{"compound": "Y2InGaO6", "space_group": "P-6m2", "system": "at 2 GPa", "method": "PBEsol", "lattice parameter a [Å]": 3.575, "c [Å]": 11.75, "density ρ [g/cc]": 5.852, "average nearest-neighbour interatomic distance [Å]": 2.050, "shortest In–neighbor distance in the first coordination shell [Å]": 2.064, "longest In bond length in the first coordination shell [Å]": 2.112}
{"compound": "CdZn2S3", "space_group": "P3m1", "system": "under biaxial strain of +2.4% in the (0001) plane", "method": "PBE", "lattice parameter a [Å]": 4.047, "c [Å]": 9.635, "density ρ [g/cc]": 4.124, "average nearest-neighbour interatomic distance [Å]": 2.397, "shortest S–neighbor distance in the first coordination shell [Å]": 2.349, "longest S bond length in the first coordination shell [Å]": 2.561}
{"compound": "RbPb2I5", "space_group": "I4/mcm", "method": "PBEsol", "lattice parameter a [Å]": 8.859, "c [Å]": 15.45, "density ρ [g/cc]": 6.214, "average nearest-neighbour interatomic distance [Å]": 3.243, "shortest Pb–neighbor distance in the first coordination shell [Å]": 3.138, "longest Pb bond length in the first coordination shell [Å]": 3.492}
{"compound": "Pb2O3", "space_group": "P2_1/c", "lab value": "density 10.05 g/cm³ (monoclinic)", "method": "r²SCAN", "lattice parameter a [Å]": 7.605, "b-axis length [Å]": 5.683, "c [Å]": 7.870, "density ρ [g/cc]": 9.809, "average nearest-neighbour interatomic distance [Å]": 2.188, "conventional-cell β [degrees]": 113.0}
{"compound": "murdochite-type Ni6MnO8", "lab value": "a = 8.312 Å", "method": "PBE", "remark": "not the ground state", "lattice parameter a [Å]": 8.394, "density ρ [g/cc]": 6.009, "average nearest-neighbour interatomic distance [Å]": 2.012, "shortest Ni–neighbor distance in the first coordination shell [Å]": 2.099, "longest Ni bond length in the first coordination shell [Å]": 2.107}
{"compound": "Mo7RuN8", "space_group": "P-3m1", "system": "-1% biaxial strain in the (0001) plane", "method": "PBEsol", "lattice parameter a [Å]": 2.803, "c [Å]": 22.65, "density ρ [g/cc]": 9.535, "average nearest-neighbour interatomic distance [Å]": 2.129, "shortest Ru–neighbor distance in the first coordination shell [Å]": 2.198, "longest Ru bond length in the first coordination shell [Å]": 2.198}
{"compound": "In2SeS", "space_group": "P-6m2", "method": "PBE+D3(BJ)", "lattice parameter a [Å]": 3.945, "c [Å]": 16.42, "density ρ [g/cc]": 5.114, "average nearest-neighbour interatomic distance [Å]": 2.592}
{"compound": "Hf3ZrO8", "space_group": "Amm2", "method": "PBE", "lattice parameter a [Å]": 3.598, "b-axis length [Å]": 7.193, "c [Å]": 10.48, "density ρ [g/cc]": 9.239, "average nearest-neighbour interatomic distance [Å]": 2.066, "shortest O–neighbor distance in the first coordination shell [Å]": 2.062}
{"compound": "PbCaTi2O6", "space_group": "R3m", "system": "under biaxial strain of -1% in the (0001) plane", "method": "PBEsol", "lattice parameter a [Å]": 5.442, "c [Å]": 13.75, "density ρ [g/cc]": 6.199, "average nearest-neighbour interatomic distance [Å]": 1.986, "shortest O–neighbor distance in the first coordination shell [Å]": 1.861, "longest O bond length in the first coordination shell [Å]": 2.046}
{"compound": "SnMoSe4", "system": "sheet", "method": "PBE", "lattice parameter a [Å]": 3.443, "b-axis length [Å]": 6.689, "average nearest-neighbour interatomic distance [Å]": 2.592, "thickness d from the bottommost to the topmost atom [Å]": 3.359, "shortest Se–neighbor distance in the first coordination shell [Å]": 2.528, "longest Se bond length in the first coordination shell [Å]": 2.844}
{"compound": "epsilon-TiH2", "space_group": "I4/mmm", "system": "+0.5% biaxial strain in the (110) plane", "lab value": "unstrained TiH2 (I4/mmm): a = 3.2, c = 4.27 Å (80 K); unstrained TiH2 (tetragonal, I4/mmm): density 3.9 g/cm³", "method": "PBEsol", "lattice parameter a [Å]": 3.173, "c [Å]": 4.156, "density ρ [g/cc]": 3.960, "average nearest-neighbour interatomic distance [Å]": 1.896, "shortest H–neighbor distance in the first coordination shell [Å]": 1.896, "longest H bond length in the first coordination shell [Å]": 2.258}
{"compound": "Hf9Mo3CrCo", "space_group": "P6_3/mmc", "method": "PBE", "lattice parameter a [Å]": 8.652, "c [Å]": 8.289}
{"compound": "Mo3ReS8", "system": "free-standing 2D crystal", "method": "PBE", "lattice parameter a [Å]": 3.195, "b-axis length [Å]": 11.15, "average nearest-neighbour interatomic distance [Å]": 2.397, "thickness d from the bottommost to the topmost atom [Å]": 3.126, "shortest S–neighbor distance in the first coordination shell [Å]": 2.373, "longest S bond length in the first coordination shell [Å]": 2.455}
{"compound": "SrSnPb2", "space_group": "P4/mmm", "system": "at 0.5 gigapascals", "method": "r²SCAN", "lattice parameter a [Å]": 4.938, "c [Å]": 4.938, "density ρ [g/cc]": 8.563, "average nearest-neighbour interatomic distance [Å]": 3.491}
{"compound": "LuOs3B2", "space_group": "P6/mmm", "lab value": "a = 5.457, c = 3.052 Å (hexagonal CeCo3B2 type)", "method": "PBEsol", "lattice parameter a [Å]": 5.472, "c [Å]": 2.996, "density ρ [g/cc]": 16.40, "average nearest-neighbour interatomic distance [Å]": 2.314}
{"compound": "PbSiC2", "space_group": "P3m1", "method": "PBEsol", "lattice parameter a [Å]": 3.388, "c [Å]": 11.27, "density ρ [g/cc]": 7.689, "average nearest-neighbour interatomic distance [Å]": 2.001}
{"compound": "In2NAs", "space_group": "P3m1", "system": "-1.5% biaxial strain in the (0001) plane", "method": "PBE", "lattice parameter a [Å]": 3.878, "c [Å]": 20.03, "density ρ [g/cc]": 6.083, "average nearest-neighbour interatomic distance [Å]": 2.330, "shortest In–neighbor distance in the first coordination shell [Å]": 2.178, "longest In bond length in the first coordination shell [Å]": 2.630}
{"compound": "MgZn2O3", "space_group": "Cmc2_1", "system": "uniaxially strained by +0.8% along [010]", "method": "PBE", "lattice parameter a [Å]": 3.287, "b-axis length [Å]": 17.18, "c [Å]": 5.252, "density ρ [g/cc]": 4.549, "average nearest-neighbour interatomic distance [Å]": 1.995, "shortest Mg–neighbor distance in the first coordination shell [Å]": 1.987}
{"compound": "SrY2FeO5", "space_group": "P4/mbm", "method": "PBE+U", "lattice parameter a [Å]": 6.500, "c [Å]": 5.811}
{"compound": "ScPb2VO6", "space_group": "Amm2", "method": "LDA", "lattice parameter a [Å]": 7.538, "b-axis length [Å]": 5.761, "c [Å]": 5.955, "density ρ [g/cc]": 7.786, "average nearest-neighbour interatomic distance [Å]": 1.941}
{"compound": "VSnSe4", "space_group": "P-3m1", "system": "under biaxial strain of -1.2% in the (0001) plane", "method": "PBE+D3(BJ)", "lattice parameter a [Å]": 3.605, "c [Å]": 11.78, "density ρ [g/cc]": 6.083, "average nearest-neighbour interatomic distance [Å]": 2.603, "shortest Se–neighbor distance in the first coordination shell [Å]": 2.537, "longest Se bond length in the first coordination shell [Å]": 2.668}
{"compound": "Zn3In2S6", "space_group": "P3m1", "lab value": "a = 3.87, c = 18.9 Å (X-ray diffraction); Zn3In2S6 (hexagonal): density 4.31 g/cm³ (calculated from lattice parameters)", "method": "r2SCAN+D3(BJ)", "lattice parameter a [Å]": 3.855, "c [Å]": 18.13, "density ρ [g/cc]": 4.398, "average nearest-neighbour interatomic distance [Å]": 2.366, "shortest In–neighbor distance in the first coordination shell [Å]": 2.441, "longest In bond length in the first coordination shell [Å]": 2.666}
{"compound": "Pt2Ni2SiGe3", "space_group": "Pm", "system": "under biaxial strain of +1.5% in the (001) plane", "method": "PBEsol", "lattice parameter a [Å]": 5.528, "b-axis length [Å]": 3.605, "c [Å]": 5.838, "density ρ [g/cc]": 10.76, "average nearest-neighbour interatomic distance [Å]": 2.371, "shortest Ge–neighbor distance in the first coordination shell [Å]": 2.325}
{"compound": "rock-salt HfN", "space_group": "Fm-3m", "lab value": "a = 4.518 Å (fcc), density 14 g/cm³ (theoretical density)", "method": "PBEsol", "lattice parameter a [Å]": 4.490, "density ρ [g/cc]": 14.12, "average nearest-neighbour interatomic distance [Å]": 2.245}